Simulation summary

1. PtNiGeSi in Pm, at 7.5 GPa: DFT (PBEsol) lattice parameter a 5.384 Å, lattice constant b 3.447 Å, cell parameter along the c axis 5.783 Å, crystallographic density Dx 10.97 g/cm^3, mean distance to the closest neighbouring atom 2.329 Å, minimum first-shell distance around Pt 2.358 Å
2. YTi2TaO8 in I-4m2: MACE-MPA-0 (machine-learned potential) formation energy per atom -3.2 eV per atom
3. SiC in P3m1: HSEsol calculated minimum direct band gap 3.863 eV [experiment: SiC (3C, F-43m): smallest direct gap 6.0 eV (298 K)]
4. SbTe in Fm-3m: PET-OMAD-S (machine-learned potential) formation energy per atom 0.0 eV per atom
5. W2Mo2S7Se in P3m1, +1% biaxial strain in the (0001) plane: DFT-LDA electron band mass 0.64 m_e
6. EuAg5 in P6/mmm: DFT (PBE) max. atomic spin moment ms 6.609 Bohr magnetons
7. GeSi5 in P3m1, [0001] axis strained uniaxially by +2%: HSE06@PBE calculated minimum direct band gap 1.938 eV
8. Ga2AlN3 in P3m1, under biaxial strain of +3% in the (0001) plane: PET-MAD-S 1.6 (machine-learned potential) lowest ω_opt(Γ) (< 0 if imaginary) 129.6 cm⁻¹
9. LaAgOTe in P3m1: DFT (PBEsol) formation energy per atom -1.5 eV per atom
10. Ba2ZrPbO6 in P4/mmm: AM05 V/N 15 Å^3/atom
11. Mo2N in R-3m: r2SCAN+D3(BJ) V/N 12 Å^3/atom [experiment: Mo2N (I41/amd): volume 11.76 Å³/atom (diffraction)]
12. TaVO5 in I4mm, external pressure of 16 GPa: DFT (PBEsol) V/N 15 Å^3/atom [experiment: TaVO5 (Pnma) at ambient pressure: volume 16.19 Å³/atom (diffraction)]
13. Ca2Cu2VO5 in Cmmm: PBE+U lattice parameter a 4.031 Å, lattice constant b 19.28 Å, cell parameter along the c axis 3.273 Å
14. ordered Mg0.75Zn0.25O in Imm2, [100] axis strained uniaxially by -1%: DFT (PBE) electron band mass 0.31 m_e
15. Mg4CdZnO6 in P-3m1: DFT (PBEsol) V/N 10 Å^3/atom
16. SiGe3O8 in C2: DFT (PBE) (remark: doubtful: it includes the strain energy of another functional's geometry) formation energy per atom -1.8 eV per atom